Calculated properties

GGA-PBE gives γ-TeO2 [P212121] a ΔH_f of -1.0 eV atom⁻¹. When TeO2 (P41212) is measured, the formation enthalpy is -77.69 kcal/mol (298 K).
revPBE gives wurtzite gallium phosphide a ΔH_f of -0.4 eV atom⁻¹. Experimentally, GaP (F-43m) has a formation enthalpy of -103.2 kJ/mol (298 K, tin solution calorimetry).
vdW-DF-C09 gives gamma''-Ni3Nb (remark: doubtful: it includes the strain energy of another functional's geometry) a ΔH_f of -0.3 eV atom⁻¹. In the lab, Ni3Nb (Pmmn) shows a formation enthalpy of -127.2 kJ/mol (powder, calorimetry).
r2SCAN+rVV10 gives Nb4K2RbCsO12 [I4/mmm] a ΔH_f of -2.7 eV atom⁻¹.